First-principles data

| crystal | symmetry | system | functional | remark | result | measured |
|---|---|---|---|---|---|---|
| Sr2InTaO6 | C2/m | Se(O) (3-fold site), 1 in 24 | M05 | - | computed largest eigenvalue gap in the neighborhood of the Fermi level 5.404 eV; computed occupied-unoccupied gap 5.404 eV | undoped Sr2InTaO6 (P21/c): band gap = 3.84 eV (powder, diffuse reflectance) |
| Ta2O5 | Pmmn | Cr(Ta), 6.25% Cr | B1WC | - | computed largest eigenvalue gap in the neighborhood of the Fermi level 2.352 eV; computed occupied-unoccupied gap 2.352 eV; M_tot per cell 1 μB; largest atomic spin magnetic moment 1.112 μB | undoped Ta2O5 (Amm2): band gap = 4.0 eV (powder, diffuse reflectance) |
| SnGe9Si2 | Cm | neutral Si(Ge) (site 8 of 9), 36-atom cell | hybrid DFT (HSE06) | - | computed largest eigenvalue gap in the neighborhood of the Fermi level 0.548 eV; computed occupied-unoccupied gap 0.548 eV | - |
| Li3TaO4 | P2/c | - | SCAN+rVV10 | - | computed largest eigenvalue gap in the neighborhood of the Fermi level 4.927 eV; computed occupied-unoccupied gap 4.927 eV | Li3TaO4 (alloy, Fm-3m): band gap = 4.65 eV |
| Ga5Al2N7 | Imm2 | As(N) (site 4 of 4), 7.14% As | AK13 | - | computed largest eigenvalue gap in the neighborhood of the Fermi level 1.645 eV; computed occupied-unoccupied gap 1.645 eV | - |
| ordered ZnS0.5Se0.5 | Pmc2_1 | - | hybrid DFT (HSE06) | - | computed largest eigenvalue gap in the neighborhood of the Fermi level 2.670 eV; computed occupied-unoccupied gap 2.670 eV | - |
| Cs2KRhCl6 | Fm-3m | - | DFT (LDA) | - | computed largest eigenvalue gap in the neighborhood of the Fermi level 1.468 eV; computed occupied-unoccupied gap 1.468 eV | - |
| CuAlSSe | I2_12_12_1 | Ga(Al), 1 in 8 | sX-LDA | - | computed largest eigenvalue gap in the neighborhood of the Fermi level 2.551 eV; computed occupied-unoccupied gap 2.551 eV | - |
| HfSiO4 | I41/amd | Na substituting for Hf, 16.7% Na | hybrid DFT (HSE06) | - | computed largest eigenvalue gap in the neighborhood of the Fermi level 4.428 eV; computed occupied-unoccupied gap 0.000 eV; M_tot per cell 3 μB; largest atomic spin magnetic moment 0.439 μB | undoped HfSiO4 (amorphous): band gap = 6.0 eV |
| Mg6CdZnO8 | C2/m | - | hybrid DFT (HSE06) | - | computed largest eigenvalue gap in the neighborhood of the Fermi level 4.441 eV; computed occupied-unoccupied gap 4.441 eV | - |
| GeS2 | Fdd2 | Ti substituting for Ge (site 1 of 2), 1 in 12 | r2SCAN+rVV10 | - | computed largest eigenvalue gap in the neighborhood of the Fermi level 1.641 eV; computed occupied-unoccupied gap 1.641 eV | undoped GeS2 (phase not stated): band gap = 3.4 eV |
| BaSc2HfO6 | Pmc2_1 | neutral Sc(Ba), 40-atom cell | hybrid DFT (HSE06) | - | computed largest eigenvalue gap in the neighborhood of the Fermi level 5.179 eV; computed occupied-unoccupied gap 0.000 eV | - |
| Bi2O2Se | I4/mmm | S substituting for Se, 1 in 5 | DSH | - | computed largest eigenvalue gap in the neighborhood of the Fermi level 1.225 eV; computed occupied-unoccupied gap 1.225 eV | - |
| AlICl6 | P21 | - | rVV10 | - | computed largest eigenvalue gap in the neighborhood of the Fermi level 2.005 eV; computed occupied-unoccupied gap 2.005 eV | - |
| In3Al4As7 | Cm | neutral As vacancy (site 5 of 7), 42-atom cell | DFT (r2SCAN) | doubtful: the moment doesn't fit the electron count, so bands are partly filled on this k-mesh | computed largest eigenvalue gap in the neighborhood of the Fermi level 0.293 eV; computed occupied-unoccupied gap 0.000 eV | - |
| Rb2Cu2STe | Amm2 | neutral Va(Rb) (next to 4 Cu, 4 S and 1 Te), 36-atom cell | DFT (r2SCAN) | - | computed largest eigenvalue gap in the neighborhood of the Fermi level 1.738 eV; computed occupied-unoccupied gap 0.000 eV | - |
| Cs2SeCl6 | Fm-3m | neutral Va(Se), 36-atom cell | DD-r2SCANH | - | computed largest eigenvalue gap in the neighborhood of the Fermi level 3.638 eV; computed occupied-unoccupied gap 3.638 eV | - |
| CsCdN3O6 | R3 | S(N), 8.33% S | DSH | - | computed largest eigenvalue gap in the neighborhood of the Fermi level 4.591 eV; computed occupied-unoccupied gap 4.591 eV; M_tot per cell 1 μB; largest atomic spin magnetic moment 0.198 μB | - |
| perovskite ZnGeO3 | Pnma | Cu(Zn), 1 in 8 | hybrid DFT (HSE06) | - | computed largest eigenvalue gap in the neighborhood of the Fermi level 3.692 eV; computed occupied-unoccupied gap 3.692 eV; M_tot per cell 1 μB; largest atomic spin magnetic moment 0.767 μB | - |
| CaTiO3 | Imma | N(O) (4-fold site), 1 in 24 | PBE0 | doubtful | computed largest eigenvalue gap in the neighborhood of the Fermi level 2.749 eV | undoped CaTiO3 (Pnma): band gap = 3.6 eV (approximate) |
| Ga4TeS3 | Cm | I substituting for S (site 1 of 3), 1 in 12 | HSE06+D3(BJ) | - | computed largest eigenvalue gap in the neighborhood of the Fermi level 1.530 eV; computed occupied-unoccupied gap 0.000 eV | - |
| MgTa2O6 | P4_2/mnm | Ni(Mg), 1 in 4 | HISS | - | computed largest eigenvalue gap in the neighborhood of the Fermi level 5.221 eV; computed occupied-unoccupied gap 5.221 eV; M_tot per cell 2 μB; largest atomic spin magnetic moment 1.786 μB | undoped MgTa2O6 (P42/mnm): band gap = 4.28 eV (absorption edge in optical transmission) |
| InCuHfSe3 | Cmcm | neutral In(Cu), 36-atom cell | DFT (r2SCAN) | - | computed largest eigenvalue gap in the neighborhood of the Fermi level 0.980 eV; computed occupied-unoccupied gap 0.000 eV | - |
| NbMo2Se6 | - | neutral Va(Se) (next to 3 Mo) in a sheet, 27-atom cell | DFT (r2SCAN) | doubtful: the moment doesn't fit the electron count, so bands are partly filled on this k-mesh | computed largest eigenvalue gap in the neighborhood of the Fermi level 0.506 eV; computed occupied-unoccupied gap 0.000 eV | - |
| InAl2Sb3 | Pm | - | hybrid DFT (HSE06) | - | computed largest eigenvalue gap in the neighborhood of the Fermi level 1.473 eV; computed occupied-unoccupied gap 1.473 eV | - |
| spinel ZnGa2O4 | Fd-3m | Zr substituting for Ga, 1 in 8 | hybrid DFT (HSE06) | - | computed largest eigenvalue gap in the neighborhood of the Fermi level 3.908 eV; computed occupied-unoccupied gap 0.000 eV | - |
| Rb2Ag2HfS4 | C222 | Sb substituting for Hf, 1 in 4 | hybrid DFT (HSE06) | - | computed largest eigenvalue gap in the neighborhood of the Fermi level 0.950 eV; computed occupied-unoccupied gap 0.950 eV; M_tot per cell 1 μB; largest atomic spin magnetic moment 0.159 μB | - |
| SrNiTeO6 | P312 | neutral Ar interstitial, 27-atom cell | hybrid DFT (HSE06) | - | computed largest eigenvalue gap in the neighborhood of the Fermi level 2.526 eV; computed occupied-unoccupied gap 2.526 eV | - |
| Ga4PAs2Sb | Amm2 | Ge(P), 1 in 4 | hybrid DFT (HSE06) | - | computed largest eigenvalue gap in the neighborhood of the Fermi level 0.569 eV; computed occupied-unoccupied gap 0.000 eV | - |
| InGa3P3Sb | Pmm2 | Ge(Sb), 1 in 4 | hybrid DFT (HSE06) | - | computed largest eigenvalue gap in the neighborhood of the Fermi level 0.342 eV; computed occupied-unoccupied gap 0.000 eV | - |
| Mo4Se5Te3 | P1 | P substituting for Te (site 1 of 3), 1 in 6 | HSE06+D3(BJ) | - | computed largest eigenvalue gap in the neighborhood of the Fermi level 0.548 eV; computed occupied-unoccupied gap 0.000 eV | - |
| Ga5AlP4As2 | Pm | Sb(P) (site 1 of 4), 1 in 8 | hybrid DFT (HSE06) | - | computed largest eigenvalue gap in the neighborhood of the Fermi level 1.730 eV; computed occupied-unoccupied gap 1.730 eV | - |